First-principles data

crystal & space group & case & theory & result & measured \\
\hline
CsPrTe$_2$ & R-3m & - & r2SCAN+rVV10 & E$_f$ -1.69 eV atom⁻¹ & - \\
Ba4Pt2HfTiO12 & P-3m1 & - & r2SCAN+rVV10 & magnetic moment per atom 0.00 Bohr magnetons per atom & - \\
LiCuSi$_2$B$_{12}$ & R3m & - & r2SCAN & ρ$_{calc}$ 3.03 g cm⁻³; energy relative to competing phases 121 meV atom⁻¹; energy of cohesion 5.57 eV atom⁻¹ & - \\
TiVSe$_4$ & P2/m & (001) facet & r2SCAN+rVV10 & work function 5.67 eV & - \\
Zn$_8$Be$_8$Ge$_{15}$RuN$_{32}$ & P-4 & - & B3LYP & theoretical bandgap energy 2.43 eV & - \\
Mn$_3$Pt$_4$Ga & I4/mmm & - & r2SCAN & magnetic moment per atom 0.00 Bohr magnetons per atom & - \\
Al$_4$V$_2$O$_9$ & P-3c1 & (01-11) facet & r2SCAN & E$_{surf}$ 1.81 J/m² & - \\
orthorhombic BaZn$_2$As$_2$ & - & - & an optimally tuned hybrid with spin-orbit coupling & theoretical bandgap energy 0.70 eV & BaZn2As2 (tetragonal ThCr2Si2-type (beta), I4/mmm): band gap 0.23 eV (ceramic, four-probe dc conductivity) \\
MgGaCrO$_4$ & Imma & (013) facet & r2SCAN & E$_{surf}$ 1.88 J/m² & - \\
double perovskite Ba$_2$LuNbO$_6$ & - & - & HSE06 & magnetic moment per atom 0.00 Bohr magnetons per atom & - \\
Li$_4$Zr$_9$N$_{12}$ & C2/m & - & r2SCAN & average volume per atom 11.8 A^3/atom & - \\
MgCdPtO$_4$ & P4$_1$22 & - & r2SCAN & average volume per atom 12.1 A^3/atom & - \\
LiAsTeO6 & P42nm & - & r2SCAN & average volume per atom 9.8 A^3/atom & - \\
Cs2WO3 & Immm & (001) surface & r2SCAN+rVV10 & work function 1.57 eV & - \\
CuTaO$_3$ & Pnma & - & HSE06 & theoretical smallest valence-to-conduction band separation at the same k-point 2.20 eV & CuTaO3 (R-3c): band gap 2.23 eV (powder, diffuse reflectance) \\
K$_2$CdO$_2$ & Pbcn & - & r2SCAN & E$_f$ -1.30 eV atom⁻¹ & - \\
CaSmHf3N5 & R3m & - & r2SCAN & ρ$_{calc}$ 10.22 g cm⁻³; energy relative to competing phases 50 meV atom⁻¹; DOS at the Fermi level 0.22 per eV per atom & - \\
VF$_4$ & C2/c & - & r2SCAN+U+rVV10 & sliding energy barrier 1.69 meV/Å²; sliding energy barrier (higher value if there are two interlayer gaps) 1.69 meV/Å² & - \\
Bi$_2$O$_3$ & C2/m & - & r2SCAN+D4 & average volume per atom 16.5 A^3/atom & Bi2O3 (P-421c): volume 16.88 Å³/atom (diffraction) \\
Ca$_2$BiI & C2/c & - & HSE06 & theoretical smallest valence-to-conduction band separation at the same k-point 1.56 eV; theoretical band-gap energy (incl. SOC) 1.18 eV & - \\
beta-MoB & Cmcm & - & r2SCAN & ρ$_{calc}$ 8.60 g cm⁻³; energy relative to competing phases 12 meV atom⁻¹; energy of cohesion 6.41 eV atom⁻¹; DOS at the Fermi level 0.43 per eV per atom & density 8.5 g/cm³ (β, orthorhombic) \\
HfNiB & Pnma & (112) facet, nonmagnetic calculation & r2SCAN & work function 4.09 eV & - \\
Mg5Zn2O7 & Cmc21 & (100) surface & r2SCAN & E$_{surf}$ 1.39 J/m² & - \\
HfPt$_8$ & I4/mmm & (301) facet, slab: large & RPBE & E$_{ads}$(H) from RPBE -0.39 eV; E$_{ads}$(O) from RPBE 0.53 eV; difference in energy of adsorption (H minus O) at the GGA-RPBE level -0.92 eV & - \\